Calculated properties

Crystal  Space group  System  measured  Method  Remark  Result
In₆As₅Sb  P3m1, #156  -  -  PBEsol  without LO-TO splitting  highest zone-center phonon 218 cm-1
ScPd₂In₂  P3̄m1, #164  -  -  revTPSS  -  density of states within about 0.2 eV of the Fermi level 0.363 states/eV per atom
Ca₃La₃Al₂GaSi₃  C2, #5  -  -  r2SCAN  -  volume 26.6 Å³/atom
SrCd₃O₄  Pm3̄m, #221  on the lattice of Cd3HgO4  -  LDA  -  lowest optical phonon at the zone centre (negative if imaginary) 97.91 cm⁻¹
Ta₂NbCN₂  Ama2, #40  -  -  PBEsol  -  volume 11.5 Å³/atom
PdNiGe  P4/nmm, #129  -0.75% biaxial strain in the (110) plane  -  PBEsol  -  volume 13.2 Å³/atom
BaRuGa₃  I4mm, #107  -  -  PBEsol  -  elastic constant C33 51.83 GPa; elastic constant C44 13.94 GPa; Drude plasma energy (mean over directions) 3.074 eV; Drude plasma energy (in the basal plane) 3.090 eV; Drude plasma energy (along c) 3.041 eV; resistivity times mean free path, ρλ (mean over directions) 21.66 10⁻¹⁶ Ω m²
B2 CoAl  Pm-3m  -  bulk modulus = 162 GPa  PBEsol  -  bulk modulus 194 GPa
HfPt₂Ge₃  Pm, #6  -  -  PBEsol  -  volume 18.8 Å³/atom
ordered CaTe₀.₂Se₀.₈  Immm, #71  at 1.5 GPa  -  r2SCAN  -  longest distance from Te to its first shell of neighbours 3.097 Å; change in volume -2.852 %
Zn2GeO4  Cmmm  -  Zn2GeO4 (R-3): volume = 13.41 Å³/atom (diffraction)  rigid-ion Morse (force field)  -  volume 10.4 Å³/atom
Au₅Sn₂  P4/mmm, #123  -  -  PBEsol  -  resistivity at 300 K 24.4 μΩ cm
ZrAg₂  I4/mmm, #139  on the lattice of YAg2  -  r2SCAN  without LO-TO splitting  highest zone-center phonon 148 cm-1
r-boron nitride  R3m, #160  +1.5% uniaxial strain along [11-20]  unstrained BN (F-43m): volume = 5.91 Å³/atom (diffraction)  rev-vdW-DF2  -  volume 8.9 Å³/atom
ScRhPtAu  Pmmm, #47  -  -  r²SCAN+SOC  -  density of states within about 0.2 eV of the Fermi level 0.746 states/eV per atom; mean Fermi velocity 3.333 10⁵ m/s
Sc₂CF₂  P3̄m1, #164  -  -  HSE06  -  theoretical smallest direct gap 2.401 eV